formula; space group; system; theory; remark; result; lab value
B2 FeSi; -; -; LDA; -; density of states N(E) averaged over approximately E_F ± 0.4 eV 0.485 states/eV per atom; -
(001)-oriented NiPd surface; C2/m; 8.6 Å film; r²SCAN; -; net spin moment 0.59 Bohr magnetons per atom; -
(110)-oriented Cs2GeBr6 surface; Fm-3m; 11.3 Å film; PBEsol+D3; -; VBM depth below vacuum 6.16 eV; -
La5InAl4; P4/mmm; neutral La vacancy (site 3 of 3), 40-atom cell; r2SCAN+SOC; -; density of states N(E) averaged over approximately E_F ± 0.4 eV 0.601 states/eV per atom; -
Ni3In7; Im-3m; -; r²SCAN; -; a 9.187 angstrom; a = 9.188 Å (single crystal, 295 K, single-crystal X-ray diffraction)
MoPAs; C2/m; -; LDA; doubtful: it includes the strain energy of another functional's geometry; ΔE_f -0.45 eV/atom; -
ordered W0.2Mo0.8Ge2; Fmmm; -; r²SCAN; -; ΔE_f -0.05 eV/atom; -
Sn2OFBr; Cmme; -; SevenNet-l3i5 (machine-learned potential); -; ΔE_f -1.48 eV/atom; -
(001)-oriented Ga2PtCa surface; Cmcm; 13.8 Å film; r2SCAN+SOC; doubtful; density of states N(E) averaged over approximately E_F ± 0.2 eV 0.446 states/eV per atom; -
(10-10)-oriented BiGaTe2 surface; R-3m; 7.6 Å film; r²SCAN; -; VBM depth below vacuum 4.75 eV; -
Ag10Au2AlSn3; P4mm; middle pair; HISS; doubtful; density of states N(E) averaged over approximately E_F ± 0.4 eV 0.225 states/eV per atom; -
Sn2Se3; R-3m; two-dimensional crystal, 2 layers; rVV10; -; cleavage energy 0.47 J m⁻²; -
(110)-oriented AlCoFe4 surface; P4/mmm; 7.9 Å film; HSE06; -; net spin moment 2.25 Bohr magnetons per atom; -
Ti3Si5C8; Pm; Al dopant on a Si site (site 4 of 5), 1 in 10; GGA-PBEsol; doubtful: the moment doesn't fit the electron count, so bands are partly filled on this k-mesh; "net spin magnetic moment per cell 0.805 μB; largest atomic spin magnetic moment 0.115 μB"; -
NiRh3Mg4; R-3m; neutral Rh vacancy (8-fold site), 32-atom cell, from the pure elements; GGA-PBEsol; -; ΔE_f 0.98 eV; -
Cs3TeO3F3; R3; S dopant on a F site, 1 in 9; HSE06; -; "a 6.817 angstrom; cell parameter along the c axis 17.23 angstrom; mean distance between the dopant and the closest atom 2.411 angstrom; change in cell volume per atom 4.144 %"; -